Calculated properties

With r2SCAN meta-GGA, we obtain for vanadium iron phosphide (VFe15P64) (#5) a mean atomic volume of 14.2 Å^3/atom.
With r2SCAN meta-GGA, we obtain for CaYIn (P63/mmc) a crystal elongation from the Wulff construction of 1, an equilibrium morphology flatness of 1.16, a fraction of the Wulff shape covered by the predominant {hkl} family of 35 %, an average surface energy γ_avg of the Wulff particle of 0.974 J/m^2, a formation energy of a 5-nanometer particle of -0.292 eV per atom and an equilibrium morphology sphericity of 0.97.
With r2SCAN+D4, we obtain for AlB15Se16 (#8) a modulus of rigidity (G) of 35 GPa and a Young's modulus of 84 GPa.
With r2SCAN meta-GGA, we obtain for Y2Ge2O7 (C2/m) a bulk modulus K of 132 GPa.
Calculations on barium niobium oxide (Ba2Nb2O7) (#2) (NSP calculation) with r2SCAN meta-GGA yield a calculated direct band gap of 4.63 eV.
Calculations on Sb on Te's site in CdBeTe2 (Pna21) with r2SCAN+rVV10, against HSE06's band edges yield an acceptor CTL w.r.t. VBM of 0.67 eV and a depth of the defect's deepest level from the nearer band edge of 0.67 eV.
In the lab, CuSbS2 (Pnma) shows a bulk modulus of 49 GPa (single crystal, synchrotron single-crystal XRD in neon). Calculations on CuSbS2 (#62) with r2SCAN meta-GGA yield a bulk modulus K of 21 GPa.
With r2SCAN meta-GGA, we obtain for barium tin nitride (Ba3SnN) (#194) a mean atomic volume of 34.6 Å^3/atom.
With r2SCAN+rVV10, we obtain for the (20-1) face of Bi4As3Se (#6) a surface energy γ of 0.45 J/m^2.
With HSE06 hybrid DFT, we obtain for barium cobalt niobium oxide (Ba8CoNb7O28) (#8) a calculated bandgap of 2.28 eV.
Calculations on the (0001) face of ZnAl4As4Se (#160) with r2SCAN+rVV10 (remark: may be polar) yield a surface energy γ of 1.15 J/m^2.
Calculations on the (001) face of PuNi2Ga intermetallic (#51) with r2SCAN meta-GGA (remark: on (001), next to Ga and Pu) yield an energy barrier for N2 dissociation from the molecularly adsorbed state (r²SCAN) of 1.05 eV, a dissociative adsorption barrier of gas-phase N2 (r2SCAN) of 0.58 eV, a r²SCAN co-adsorption energy of adjacent N2 fragments of -0.37 eV and a transition-state energy ETS for dissociative adsorption of N2 (r²SCAN) of 0.575 eV.
With r2SCAN+rVV10, we obtain for Ag2CdSnSe3S (#8) a magnetic moment per atom of 0.00 Bohr magnetons per atom.
Calculations on the (010) face of Ag3PS4 (#31) with r2SCAN meta-GGA yield a surface energy γ of 0.18 J/m^2.
With r2SCAN+rVV10, we obtain for Bi4GeS7 (#164) a modulus of rigidity (G) of 23 GPa and a Young's modulus of 58 GPa.
Calculations on the (001) face of potassium magnesium arsenide (KMgAs) (#129) with band alignment in G0W0 (on r2SCAN's bands) yield an E_vac − E_VBM at the G0W0 level of 2.99 eV and a depth of the G0W0 conduction band minimum below the vacuum level at the most stable surface of 0.46 eV.
With r2SCAN meta-GGA, we obtain for the (103) face of rubidium copper selenide (RbCu4Se3) (#123) a workfunction of 3.92 eV.
With r2SCAN+rVV10, we obtain for the (112) face of Cu2ZnSnTeSe3 (#1) (remark: may be polar) a surface energy γ of 0.54 J/m^2.
With r2SCAN meta-GGA, we obtain for the (0001) face of hafnium selenide (Hf2Se) (#194) a surface energy γ of 1.26 J/m^2.
Calculations on Cs4InBi3 (P21/c) (no spin) with r2SCAN+rVV10 yield a theoretical density of 5.94 g/cm³ and an E_coh of 2.16 eV per atom.
Calculations on magnesium aluminum tin arsenide (Mg8AlSn7As16) (#82) with HSEsol yield a theoretical density of 4.38 g/cm³ and a ΔE vs. competing phases of 37 meV/atom.
Calculations on Cu2CdGeSe4 (Pmn21) with r2SCAN meta-GGA yield a high-frequency dielectric constant ε∞ (r2SCAN) of 11.01.
With r2SCAN meta-GGA, we obtain for Sc2Mg2Zr (I4/mmm) an average surface energy γ_avg of the Wulff particle of 1.18 J/m^2, a fraction of the Wulff shape covered by the predominant {hkl} family of 34.6 %, an equilibrium morphology flatness of 1.22, a crystal elongation from the Wulff construction of 1, an equilibrium morphology sphericity of 0.93 and a formation energy of a 5-nanometer particle of 0.238 eV per atom.
Calculations on Cs2NaAsBr6 (#225) with HSE06 hybrid DFT yield a calculated bandgap of 3.19 eV.
With DFT (PBEsol), we obtain for the (131) surface of VCoAl (Cmcm) (no spin) a workfunction of 4.79 eV.
With r2SCAN meta-GGA, we obtain for the (001) face of magnesium zirconium oxide (Mg2ZrO4) (#91) (remark: on (001), next to O and Zr) an energy barrier for H2 dissociation from the molecularly adsorbed state (r²SCAN) of 0.44 eV, a dissociative adsorption barrier of gas-phase H2 (r2SCAN) of 0.311 eV and a transition-state energy ETS for dissociative adsorption of H2 (r²SCAN) of 0.31 eV.
Calculations on calcium gallium arsenide (Ca3GaAs3) (#62) with HSE06 hybrid DFT yield a calculated bandgap of 1.02 eV.
With r2SCAN meta-GGA, we obtain for GaSiSe (#166) a modulus of rigidity (G) of 20 GPa and a Young's modulus of 48 GPa.
With HSE06 hybrid DFT, we obtain for Pb2TmSbO6 (C2/c) (remark: 4f levels left out) a calculated bandgap of 3.93 eV.
Calculations on CaAg16Cd7Si8S32 (Cm) with r2SCANh yield a magnetic moment per atom of 0.00 Bohr magnetons per atom.
Calculations on 1T-ZrSe2 with r2SCAN+rVV10 yield an interlayer sliding barrier of 2.76 meV/Å² and a sliding barrier ΔE_slide (larger value if there are two inequivalent gaps) of 2.76 meV/Å².
With r2SCAN+rVV10, we obtain for calcium zinc oxide (Ca4ZnO5) (#79) a bulk modulus K of 120 GPa.